Simulation summary

According to SCC-DFTB (tight binding), Ag (silver) in Fm-3m, no. 225 (uniaxial strain ε = +1% along [001]) has a calculated band-gap energy of 0.00 eV. Experiment gives unstrained Ag (Fm-3m) a band gap of 0 eV (a metal, no gap).

According to HSE06@PBE, Ge5Si3 in P3m1, no. 156 (biaxially strained by +1% in the (0001) plane) has a calculated band-gap energy of 0.77 eV.

At the HSE06@PBE level, zinc-blende indium phosphide in F-43m, no. 216 (biaxially strained by +2% in the (001) plane) shows a calculated band-gap energy of 0.83 eV. In the lab, unstrained InP (F-43m) shows a band gap of 1.3 eV (300 K).

According to HSE06@PBE, Zr3Si3N8 in Pm, no. 6 has a calculated band-gap energy of 3.28 eV.

According to DFT-r2SCAN, a 2D form of HfReS2Se2 (cell parameters taken from MoReS2Se2) has a calculated band-gap energy of 0.00 eV.

According to HSE06@PBE, Si5GeN8 in Pm, no. 6 (biaxially strained by +3% in the (001) plane) has a calculated band-gap energy of 4.89 eV.

At the DFT-HSE06 level, Pb3ZrSn2O9 in P4mm, no. 99 (cell parameters taken from Pb3ZrTi2O9) shows a calculated band-gap energy of 3.51 eV.

According to WC, w-aluminum nitride has a calculated band-gap energy of 4.10 eV. In the lab, AlN (P63mc) shows a band gap of 6.02 eV (298 K, direct).

At the GLLB-SC level, In3GaO6 in R3 (-2% biaxial strain in the (0001) plane) shows a calculated band-gap energy of 3.11 eV.

At the DFT-HSE06 level, Mg2GeSnO6 in Cc, no. 9 (biaxially strained by +0.5% in the (100) plane) shows a calculated band-gap energy of 3.83 eV.

According to DFT-PBE, CaNi2P2 in I4/mmm (+1.2% uniaxial strain along [001]) has a calculated band-gap energy of 0.00 eV.

According to DFT (LDA), TaNbCN in P3m1, no. 156 (+1% biaxial (0001) strain at constant perpendicular cell length) has a calculated band-gap energy of 0.00 eV.

At the HSE06@PBE level, CdHgCl2Br2 in P21/m, no. 11 (uniaxial strain ε = +1.6% along [010]) shows a calculated band-gap energy of 3.16 eV.

At the GW (G0W0@PBE) level, GaAlPAs in P3m1 (-1% biaxial strain in the (0001) plane) shows a calculated band-gap energy of 1.66 eV.

According to SCAN, dyscrasite (Ag3Sb) in Pmm2, no. 25 (biaxially strained by +1% in the (001) plane) has a calculated band-gap energy of 0.00 eV. Experiment gives unstrained Ag3Sb (phase not stated) a band gap of 0 eV (metallic, no gap).

At the RPBE level, Ga6PAs2Sb3 in Pm shows a calculated band-gap energy of 0.00 eV.